| formula | space group | case | method | remark | result | experimental value |
|---|---|---|---|---|---|---|
| Ba2AuCu | Fm-3m, no. 225 | - | vdW-DF2 | - | DOS near EF (about ±0.2 eV) 0.966 states/eV per atom; orientationally averaged unscreened plasma frequency 5.037 eV; bulk resistivity × MFP, directional mean 11.30 10⁻¹⁶ Ω m² | - |
| chalcopyrite BeSnAs2 | - | - | SCAN+rVV10 | - | theoretical energy band gap 0.84 eV | - |
| L12-ordered Pt3Ni | - | +4.5% shear, axes [110] and [001] | r²SCAN+SOC | - | theoretical energy band gap 0.00 eV | - |
| PtNi2Si4 | R-3m | at 3 GPa | DFT (PBEsol) | without LO-TO splitting | highest phonon wavenumber at q = 0 (without LO–TO splitting) 395 cm-1 | - |
| 2H delafossite copper(I) aluminate | - | - | DFT (PBEsol) | without LO-TO splitting | highest phonon wavenumber at q = 0 (without LO–TO splitting) 835 cm-1 | CuAlO2 (delafossite 3R, R-3m): highest zone-centre phonon = 773 cm⁻¹ (powder, 300 K, Raman spectroscopy) |
| Mg4Cu4As3P | I4mm | - | vdW-DF3-opt2 | - | average volume per atom 16.2 A^3/atom | - |
| CuCd | Pnma, no. 62 | - | DFT (r2SCAN) | - | theoretical density 9.228 g cm⁻³; average nearest-neighbor distance 2.692 Å; length of lattice vector a 5.159 Å; b-axis lattice constant 4.478 Å; c lattice constant 5.483 Å; average Cu-site bond length (12 nearest neighbors) 2.812 Å | - |
| calcia | P63/mmc, no. 194 | - | vdW-DF2 | without LO-TO splitting | highest phonon wavenumber at q = 0 (without LO–TO splitting) 373 cm-1 | CaO (Fm-3m): highest zone-centre phonon = 295 cm⁻¹ (infrared dielectric response) |
| diindium pentatelluride(I) | Cc, no. 9 | - | DFT (LDA) | doubtful: it includes the strain energy of another functional's geometry | formation energy from the elements -0.17 eV/atom | In2Te5 (phase not stated): formation enthalpy = -175.3 kJ/mol, or -0.2596 eV/atom (298.15 K) |
| NbRhSi | F-43m, no. 216 | same cell size and shape as NbRhGe | RS-DDH | - | theoretical energy band gap 0.77 eV | - |
| Nb2CSe2 | R-3m, no. 166 | - | HSE06+D3(BJ) | - | formation energy from the elements -0.93 eV/atom | - |
| NaSe | P63/mmc | - | PET-OMat-S (machine-learned potential) | - | average volume per atom 26.1 A^3/atom | - |
| Rb2LiIrBr6 | P-3m1, no. 164 | +2.4% (11-20) biaxial strain, out-of-plane dimension fixed | DFT (PBEsol) | - | energy difference ΔE with respect to the unstrained lattice 2.635 meV per atom; average in-plane stress (tensile positive) 0.553 GPa | - |
| Ta2AlC MAX phase | P63/mmc | - | hybrid DFT (HSE06) | - | average volume per atom 14.2 A^3/atom | - |
| SrCa2SiCl2 | Immm, no. 71 | same cell size and shape as SrPb2SiCl2 | r²SCAN+rVV10 | - | average nearest-neighbor distance 3.037 Å; average Ca-site bond length (2 nearest neighbors) 2.879 Å | - |
| elpasolite caesium silver bismuth chloride | - | -2.4% (001) biaxial strain, out-of-plane dimension fixed | r²SCAN+D3(BJ)-ATM | - | energy difference ΔE with respect to the unstrained lattice 8.836 meV per atom; average in-plane stress (tensile positive) -2.056 GPa | - |
| Ca4Po3S | Pm-3m | - | DFT (r2SCAN) | - | directional harmonic mean hole mass ⟨1/mh*⟩⁻¹ 0.297 m_e | - |
| Cs2AgCl7 | I4/mmm, no. 139 | - | DFT (LDA) | doubtful: it includes the strain energy of another functional's geometry | formation energy from the elements -1.18 eV/atom | - |
| Ge5S2Se2Te | R3m, no. 160 | - | DFT (LDA) | doubtful: it relaxed to a cell whose proportions differ from the given one's by over 8% | formation energy from the elements -0.22 eV/atom | - |
| In4Al2PAs5 | P3m1, no. 156 | - | DFT (r2SCAN) | - | softest optical mode frequency at q = 0 (negative if unstable) 32.01 cm-1 | - |
| Li2SnGeSe3S | Cm, no. 8 | +1.6% (100) biaxial strain, out-of-plane dimension fixed | DFT (PBEsol) | without LO-TO splitting | highest phonon wavenumber at q = 0 (without LO–TO splitting) 347 cm-1 | - |
| HgZn4Se3Te2 | Imm2, no. 44 | - | hybrid DFT (HSE06) | - | theoretical lowest direct band-gap energy E_dir 1.304 eV | - |
| SnSi2CGe2 | Imm2, no. 44 | - | DFT (PBEsol) | - | DOS near EF (about ±0.2 eV) 0.239 states/eV per atom | - |
| NiGaP | F-43m, no. 216 | - | DFT (r2SCAN) | - | electrical resistivity at 300 K 23.9 μΩ·cm | - |